Formula & Symmetry & Theory & Result & experiment \\
\hline
rhombohedral Ba$_2$Pt$_6$GaB & R-3m, #166 & r²SCAN & resistivity–mean free path product along the worst axis 53.6 ×10⁻¹⁶ Ω m² & - \\
monoclinic SrTi$_2$F$_{10}$ & C2/c, #15 & r²SCAN & occupation n_3d per Ti atom 1.7; Ti 3d-band center vs. VBM (occupied states) -2.99 eV; occupation n_2p per F atom 5.5; F 2p-band center vs. VBM (occupied states) -1.82 eV & - \\
trigonal BaSr$_2$Sb$_2$ & P-3m1, #164 & GW (G0W0@r2SCAN) & calculated band gap 2.05 eV & - \\
1T-TiSe2 & P-3m1 & r2SCAN+rVV10 & stiffness coefficient c$_{11}$ 119 GPa; stiffness coefficient c$_{12}$ 26.6 GPa; stiffness coefficient c$_{13}$ 13.0 GPa; stiffness coefficient c$_{33}$ 38.4 GPa; stiffness coefficient c$_{44}$ 13.7 GPa; stiffness coefficient c$_{14}$ -4.2 GPa & C11 = 120 GPa, C12 = 42 GPa, C33 = 39 GPa (trigonal, single crystal, inelastic neutron scattering), C44 = 14.3 GPa (trigonal, single crystal, inelastic neutron scattering) \\
hexagonal SrY$_2$Si$_6$ & P6/mmm, #191 & r²SCAN & formation energy per atom -0.46 eV/atom & - \\
orthorhombic Ba$_2$RhPtIn$_4$ & Amm2, #38 & r²SCAN & g(E$_F$) 0.45 per eV per atom & - \\
orthorhombic GePS & Pnna, #52 & r2SCAN+rVV10 & hull distance 0.0 meV per atom; atomisation energy per atom 3.79 eV/atom; mass per unit volume 3.34 g cm⁻³ & - \\
tetragonal NiMnSe$_2$ & P4/mmm, #123 & HSE06 & calculated band gap 0.63 eV & - \\
orthorhombic Ba$_3$AlAs$_3$ & Cmce, #64 & r2SCAN+rVV10 shifted to the HSE06 gap & refractive index along the a axis at 589 nm 3.42; refractive index along the b axis at 589 nm 3.39; c-axis refractive index at 589 nm 3.36 & - \\
tetragonal TiW & I4/mmm, #139 & r²SCAN & Ti 3d projected DOS at the Fermi level (states/eV per Ti atom) 1.37; W 5d projected DOS at the Fermi level (states/eV per W atom) 0.87 & - \\
monoclinic C$_{10}$H$_{10}$N$_2$ & P2$_1$, #4 & r2SCAN + SOC & SOC-induced valence-band spin splitting 0.00 meV; spin splitting Δ$_{CB}$ 0.00 meV & - \\
Sr2Zn2Ge & C2/m & r²SCAN & volume per atom 27.1 Å³ per atom & - \\